{"formula": "In3AlGa2P6", "sg": "#157", "xc": "r2SCAN+D3(BJ)", "volume per atom [A^3/atom]": 22.7}
{"formula": "CoZrNi2Si4", "sg": "#6", "xc": "SevenNet-l3i5 (machine-learned potential)", "remark": "doubtful: it relaxed to a cell whose proportions differ from the given one's by over 8%", "polycrystalline shear modulus in the Voigt-Reuss-Hill approximation [GPa]": 57.42, "E_VRH [GPa]": 153.4, "Poisson's ratio from the Hill-averaged bulk and shear moduli": 0.335, "longitudinal wave speed c_L in a polycrystal [km s⁻¹]": 6.255, "speed of sound (shear waves, polycrystal) [km s⁻¹]": 3.113, "elastic Debye temperature θ_D [K]": 438.9}
{"formula": "RuBi2", "sg": "#58", "case": "in the unit cell of RuSb2", "xc": "LDA (VWN)", "DOS within ~0.2 eV of E_F [states/eV per atom]": 0.180}
{"formula": "Ba2CaWO6", "sg": "#87", "xc": "DFT (PBEsol)", "volume per atom [A^3/atom]": 14.6, "lab value": "volume 14.76 Å³/atom (diffraction)"}
{"formula": "BaSrZr2O6", "sg": "#65", "xc": "HSE06@PBE", "calculated band-gap energy [eV]": 5.04}
{"formula": "CaMgSi", "sg": "#62", "case": "uniaxial strain ∥ [001]: +2.4%", "xc": "PET-OMat-S+D3(BJ) (machine-learned potential)", "lowest ω_opt(Γ) (< 0 if imaginary) [1/cm]": 120.8}
{"formula": "VW", "sg": "#65", "xc": "DFT (r2SCAN)", "DOS within ~0.4 eV of E_F [states/eV per atom]": 0.819}
{"formula": "Co4BC", "sg": "#97", "case": "nonmagnetic calculation", "xc": "DFT (PBEsol)", "volume per atom [A^3/atom]": 8.2}
{"formula": "LaOI", "sg": "#129", "xc": "PET-OMat-S (machine-learned potential)", "volume per atom [A^3/atom]": 28.4, "lab value": "volume 26.12 Å³/atom (diffraction)"}
{"formula": "TiSi3O8", "sg": "#12", "case": "biaxially strained by +0.75% in the (010) plane", "xc": "rigid-ion Morse (force field)", "elastic strain energy [meV atom⁻¹]": 1.175, "mean biaxial stress (tension positive) [GPa]": 2.799}
{"formula": "beta-Sn3N4", "xc": "DFT (PBE)", "bulk modulus B_0 [GPa]": 107, "lab value": "Sn3N4 (Fd-3m): bulk modulus 158 GPa (powder, high-pressure X-ray diffraction in argon)"}
{"formula": "NbMo3S8", "sg": "#25", "case": "uniaxial strain ∥ [001]: +3%", "xc": "r2SCAN+D3(BJ)", "volume per atom [A^3/atom]": 18.5}
{"formula": "Ga2AlNAs2", "sg": "#8", "xc": "DFT (r2SCAN)", "volume per atom [A^3/atom]": 18.2}
{"formula": "GaAlN2", "sg": "#156", "xc": "DFT (PBE)", "volume per atom [A^3/atom]": 11.2}
{"formula": "In3AlO6", "sg": "#146", "xc": "revTPSS", "calculated minimum direct band gap [eV]": 1.968}
{"formula": "InAlO3", "sg": "#8", "case": "in the unit cell of GaAlO3", "xc": "DFT (PBEsol)", "average nearest-neighbour interatomic distance [Å]": 1.845, "avg. 1NN shell distance (In site) [Å]": 2.046}
{"formula": "ZnIrP2", "sg": "#160", "xc": "DFT (PBEsol)", "volume per atom [A^3/atom]": 18.6}
{"formula": "Ni3Cu4", "sg": "#139", "case": "4 GPa", "xc": "DFT (PBEsol)", "calculated band-gap energy [eV]": 0.00}
{"formula": "HfZrSi2O8", "sg": "#21", "case": "+1% [100] uniaxial strain, lateral dimensions fixed", "xc": "DFT (PBE)", "average nearest-neighbour interatomic distance [Å]": 1.850, "d_min(Zr–first shell) [Å]": 2.023, "first-shell Zr bond distance (max.) [Å]": 2.185}
{"formula": "LaB6", "sg": "#221", "xc": "PBE+D3(BJ)", "calculated band-gap energy [eV]": 0.00}
{"formula": "tetragonal PbTiO3", "sg": "P4mm", "xc": "DFT (r2SCAN)", "ΔE_f [eV per atom]": -2.55, "lab value": "formation enthalpy -1194 kJ/mol (298 K, Kubaschewski's thermochemical tables)"}
{"formula": "WMo", "sg": "Cmme", "case": "+1% biaxial strain in the (100) plane", "xc": "DFT (r2SCAN)", "DOS within ~0.2 eV of E_F [states/eV per atom]": 0.485, "average v_F [10⁵ m/s]": 7.618, "mean biaxial stress (tension positive) [GPa]": 5.261}
{"formula": "Ge2Si3C3Sn2", "sg": "#160", "xc": "DFT-LDA", "volume per atom [A^3/atom]": 15.9}
{"formula": "Ag2PbAsI", "sg": "#156", "case": "biaxially strained by -1.5% in the (0001) plane", "xc": "DFT (PBEsol)", "remark": "without LO-TO splitting", "maximum zone-center phonon frequency (no LO-TO splitting) [1/cm]": 193}
{"formula": "ferroelectric NaNO2", "case": "uniaxial strain ∥ [010]: -0.8%", "xc": "DFT (PBEsol)", "first-shell N bond distance (max.) [Å]": 1.262, "average lateral strain [%]": 0.294}
{"formula": "Na", "sg": "#225", "xc": "DFT (PBEsol)", "DOS within ~0.2 eV of E_F [states/eV per atom]": 0.461, "average v_F [10⁵ m/s]": 10.61, "direction-averaged Drude plasma frequency [eV]": 6.031, "product of resistivity and electron mean free path, averaged over directions [10⁻¹⁶ Ω m²]": 13.97, "energy relative to bcc [meV atom⁻¹]": 2.02, "lab value": "Na (Im-3m): plasma energy 5.91 eV (from optical plasma edge, core polarisation neglected)"}
{"formula": "Al8P7N", "sg": "#160", "xc": "DFT (r2SCAN)", "m_e* [m_e]": 0.38}
{"formula": "V2O5", "sg": "#8", "case": "in the unit cell of Ta2O5", "xc": "WC", "remark": "doubtful", "m_e* [m_e]": 3.64}
{"formula": "GeTeSe4", "sg": "#65", "xc": "WC", "DOS within ~0.2 eV of E_F [states/eV per atom]": 0.673}
{"formula": "AgIn2", "sg": "#160", "case": "uniaxial strain ∥ [11-20]: -0.75%", "xc": "DFT (PBE)", "remark": "doubtful", "elastic strain energy [meV atom⁻¹]": -0.021}
{"formula": "SrCu2S2", "sg": "#139", "xc": "AM05", "volume per atom [A^3/atom]": 17.1}
{"formula": "CoPd3Cu2Sn6", "sg": "#164", "case": "in the unit cell of CoAg3Cu2Sn6", "xc": "DFT-LDA", "DOS within ~0.4 eV of E_F [states/eV per atom]": 0.521}